Computed values

GW (G₀W₀@PBE) run on indium fluoride (space group Pm-3m), under biaxial strain of -1.2% in the (001) plane finished: calculated band gap = 7.76 eV [measured: unstrained InF3 (R-3c): band gap = 8.2 eV]
HSE06@PBE run on Li7TaO6 (space group R3), (0001) plane strained biaxially by +1.5%, remaining dimensions unchanged finished: calculated band gap = 6.26 eV
r²SCAN+D3(BJ)-ATM run on CdI2-type hafnium disulfide, uniaxial [1-100] strain of +1% finished: calculated band gap = 1.39 eV [measured: unstrained HfS2 (P-3m1): band gap = 1.9 eV]
r²SCAN run on Ga2Al2PAs3 (space group Cm), uniaxial [100] strain of +2% finished: calculated band gap = 1.47 eV
r²SCAN+rVV10 run on AuAgHg6 (space group R-3m) finished: calculated band gap = 0.00 eV
r²SCAN run on lead(II) oxide, free-standing 2D crystal, in-plane uniaxial ε = +3%, ⊥ shortest lattice translation finished: calculated band gap = 2.94 eV
HSE06 run on Ba2RuTaO6 (space group P4/mmm), +1% biaxial strain in the (001) plane finished: calculated band gap = 0.00 eV
HSE06@PBE run on GeSi5 (space group P3m1), under biaxial strain of -2% in the (0001) plane finished: calculated band gap = 0.90 eV
LDA run on BST50 (space group P4/mmm) finished: calculated band gap = 1.71 eV [measured: Ba0.5Sr0.5TiO3 (alloy, Pm-3m): optical gap = 3.96 eV (film)]
r²SCAN run on NiZrO3 (space group R3c) finished: calculated band gap = 2.70 eV
optB88-vdW run on GeBi4Te7 (space group P-3m1) finished: calculated band gap = 0.46 eV [measured: band gap = 0.21 eV (electrical resistivity)]
r²SCAN run on GaAlAsSb (space group P3m1) finished: calculated band gap = 0.00 eV
r²SCAN run on lead titanate (space group R3m), in the BaTiO3 lattice finished: calculated band gap = 2.94 eV
TPSS run on Ge2SbGaTe5 (space group P3m1) finished: calculated band gap = 0.00 eV
GFN1-xTB (tight binding) run on WMoS2Se2 (space group Cm), under biaxial strain of +1.5% in the (100) plane (remark: doubtful: it relaxed to a cell whose proportions differ from the given one's by over 8%) finished: calculated band gap = 1.08 eV [measured: WMoS2Se2 (alloy, P63/mmc): optical gap = 1.74 eV (nanostructure, UV-Vis absorbance)]
PBE run on SnPbGe2 (space group Pmm2), under biaxial strain of -2.4% in the (100) plane finished: calculated band gap = 0.00 eV
r²SCAN run on Nb2WMoS8 (space group P3m1) finished: calculated band gap = 0.00 eV
HSEsol run on AuBiF4 (space group Cmmm) finished: calculated band gap = 1.94 eV
AM05 run on Ba2LaNbO6 (space group C2/m), under biaxial strain of +1.5% in the (010) plane finished: calculated band gap = 3.04 eV
HSE03 run on Ga5AlN4As2 (space group P3m1) finished: calculated band gap = 0.00 eV
HSE06+D4 run on alpha-silicon nitride, (11-20) plane strained biaxially by +1%, remaining dimensions unchanged finished: calculated band gap = 6.10 eV [measured: unstrained Si3N4 (P31c): optical gap = 5.6 eV (powder, diffuse reflectance edge)]
PBEsol run on Li2CaSrH6 (space group P4/mmm) finished: calculated band gap = 1.31 eV
WC run on LiScCoH5 (space group P4/nmm) finished: calculated band gap = 0.16 eV
optB88-vdW run on In4GaAlN6 (space group Cm) finished: calculated band gap = 0.65 eV